Computed values

Task: estimate the DFT (r2SCAN) result for the (0001) surface plane of PtNi₂Ge₄ (platinum nickel germanide) (R-3m) (slab thickness = 16.9 Å).
Answer: E_surf 1.23 J/m2

Task: estimate the hybrid DFT (HSE06) result for a F-for-O substitution in Nb₆O (niobium oxide) (C2/m) (1 out of 4).
Answer: electronic density of states near the Fermi level (within about 0.4 eV) 0.501 states/eV per atom

Q: What does DFT (PBEsol) give for the (11-20) surface of ScCuIn (P63/mmc) (6.7 Å film)?
A: The vacuum work function is 4.30 eV.

Task: estimate the B3PW91 result for 3R-WSe2 (R3m).
Answer: computed electronic band gap 1.95 eV
In the lab, WSe2 (2H, P63/mmc) shows a band gap of 1.2 eV.